B1 YS: theory against experiment

Volume. Calculations give 21.09 Å³/atom with r²SCAN, 19.85 Å³/atom with LDA, 20.81 Å³/atom with rev-vdW-DF2, 20.82 Å³/atom with PBE0, 20.32 Å³/atom with PBEsol, 20.88 Å³/atom with r2SCAN0, 20.83 Å³/atom with HSE06, 22.17 Å³/atom with BLYP, 20.52 Å³/atom with vdW-DF-cx, 21.26 Å³/atom with SevenNet-l3i5 (machine-learned potential), 21.16 Å³/atom with PW91, 20.93 Å³/atom with revTPSS, 21.27 Å³/atom with SevenNet-0 (machine-learned potential) and 20.32 Å³/atom with PET-OMAD-S (machine-learned potential). Experiment gives 20.65 Å³/atom (diffraction).

Superconducting temperature. Calculations give 2.8 K with anisotropic Eliashberg theory in PBEsol, 4.7 K with r2SCAN, by McMillan's formula, 2.5 K with isotropic Eliashberg theory in PBEsol, 4.4 K with r²SCAN, 4.9 K with anisotropic Eliashberg theory in r2SCAN, 4.9 K with r2SCAN, by Allen and Dynes formula and 4.4 K with isotropic Eliashberg theory in r2SCAN. Experiment gives 1.9 K (NaCl type, 10% vacancies).

Density. Calculations give 4.757 g/cm³ with PBE, 4.941 g/cm³ with PBEsol, 4.8 g/cm³ with r2SCAN+D4, 4.76 g/cm³ with r²SCAN and 4.81 g/cm³ with r2SCAN+rVV10. Experiment gives 4.95 g/cm³ (cubic, theoretical density), 4.92 g/cm³ (cubic) and 4.83 g/cm³.

C12. Calculations give 29 GPa with r²SCAN, 19.8 GPa with revPBE+D3, 27.6 GPa with r2SCAN+D3, 33.8 GPa with PBE0, 31.1 GPa with r2SCANh, 27.8 GPa with LDA, 30.32 GPa with PET-OMat-S (machine-learned potential), 24.28 GPa with PW91, 27.3 GPa with PET-MAD-S 1.6 (machine-learned potential), 29.93 GPa with HSE06, 28.1 GPa with r2SCAN+rVV10, 24.51 GPa with PBEsol, 29.2 GPa with LAK and 26.29 GPa with PBE. Experiment gives 20 GPa.

Debye temperature. Calculations give 380.8 K with r²SCAN, 378 K with r2SCANh, 367.9 K with PBE, 391.5 K with LDA, 378.2 K with PBEsol, 347 K with optB86b-vdW, 334 K with rVV10, 354 K with LAK, 292.5 K with PET-OMat-S (machine-learned potential), 356.8 K with PET-MAD-S 1.6 (machine-learned potential), 333 K with RPBE, 357 K with PBE0, 350 K with vdW-DF-cx and 366 K with r2SCAN+rVV10. Measurements give 358 K (single crystal, calorimetric, low-temperature specific heat).